First-principles data

ordered Cd2Sn0.5Si0.5O4 [F-43m] | SevenNet-l3i5 (machine-learned potential) | polycrystalline P-wave velocity: 5.228 km s⁻¹ | polycrystalline transverse sound velocity: 2.252 km s⁻¹ | elastic-constant Debye temperature T_D: 318.8 K
cubic GeTe [Fm-3m] | CHGNet 0.3.0 (machine-learned potential) | polycrystalline P-wave velocity: 2.896 km s⁻¹ | polycrystalline transverse sound velocity: 0.885 km s⁻¹ | elastic-constant Debye temperature T_D: 99.82 K [observed: GeTe (R3m): longitudinal speed of sound 2.98 km/s (polycrystal, 300 K, resonant ultrasound); GeTe (rhombohedral, R3m): transverse speed of sound 1.959 km/s (ceramic, 300 K, ultrasonic flaw detector); GeTe (trigonal, distorted NaCl, R3m): Debye temperature 205 K (calorimetric, 3-D Debye fit to heat capacity, 50 K to room temperature)]
SnS2 [Fd-3m] | PET-OMAD-S+D3(BJ) (machine-learned potential) | polycrystalline P-wave velocity: 4.303 km s⁻¹ | polycrystalline transverse sound velocity: 2.549 km s⁻¹ | elastic-constant Debye temperature T_D: 301.3 K
L12 Pt3Sn | MACE-MPA-0 (machine-learned potential) | polycrystalline P-wave velocity: 3.942 km s⁻¹ | polycrystalline transverse sound velocity: 1.690 km s⁻¹ | elastic-constant Debye temperature T_D: 222.4 K
IrSi [Pm-3m] | SevenNet-0 (machine-learned potential) (remark: doubtful: the cell is unstable against strain in DFT) | polycrystalline P-wave velocity: 4.938 km s⁻¹ | polycrystalline transverse sound velocity: 1.489 km s⁻¹ | elastic-constant Debye temperature T_D: 212.6 K
CdS [Fm-3m], on the lattice of MnS | DFT (PBEsol) | polycrystalline P-wave velocity: 6.522 km s⁻¹ | polycrystalline transverse sound velocity: 2.847 km s⁻¹ | elastic-constant Debye temperature T_D: 385.8 K [observed: unstrained CdS (P63mc): longitudinal speed of sound 4.5 km/s (single crystal, 300 K, piezoelectrically active mode); unstrained CdS (hexagonal, point group 6mm, P63mc): transverse speed of sound 1800 m/s, or 1.8 km/s (single crystal, shear mode); unstrained CdS (wurtzite, P63mc): Debye temperature 220 K]
HfZn3 [Pm-3m] | PET-OMAD-S (machine-learned potential) | polycrystalline P-wave velocity: 3.816 km s⁻¹ | polycrystalline transverse sound velocity: 2.281 km s⁻¹ | elastic-constant Debye temperature T_D: 299.2 K
face-centered cubic Ir | GFN1-xTB (tight binding) | polycrystalline P-wave velocity: 4.127 km s⁻¹ | polycrystalline transverse sound velocity: 2.264 km s⁻¹ | elastic-constant Debye temperature T_D: 303.2 K [observed: longitudinal speed of sound 5.416 km/s (cubic, 0 K), transverse speed of sound 3042 m/s, or 3.042 km/s (polycrystal, 293 K), Debye temperature 420 K (cubic)]
3C-SiC [F-43m] | revPBE | polycrystalline P-wave velocity: 12.17 km s⁻¹ | polycrystalline transverse sound velocity: 7.767 km s⁻¹ | elastic-constant Debye temperature T_D: 1154 K [observed: longitudinal speed of sound 11.2 km/s (cubic), Debye temperature 1200 K (3C, quoted as acoustic-phonon Debye temperature, approximate); SiC (phase not stated): transverse speed of sound 7.43 km/s (ultrasonic)]
ordered Sc0.75Ga0.25N [Pm-3m] | DFT (PBE) | polycrystalline P-wave velocity: 8.861 km s⁻¹ | polycrystalline transverse sound velocity: 5.378 km s⁻¹ | elastic-constant Debye temperature T_D: 791.6 K
Cs2CdPbCl6 [Fm-3m] | PET-MAD-S 1.6 (machine-learned potential) | polycrystalline P-wave velocity: 3.309 km s⁻¹ | polycrystalline transverse sound velocity: 1.703 km s⁻¹ | elastic-constant Debye temperature T_D: 177.8 K
rock-salt VN [Fm-3m], on the lattice of TiN | PET-OMat-S (machine-learned potential) | polycrystalline P-wave velocity: 8.347 km s⁻¹ | polycrystalline transverse sound velocity: 5.061 km s⁻¹ | elastic-constant Debye temperature T_D: 782.8 K [observed: unstrained VN (B1, Fm-3m): Debye temperature 420 K (calorimetric, computed per mole of metal atoms only, low-temperature specific heat)]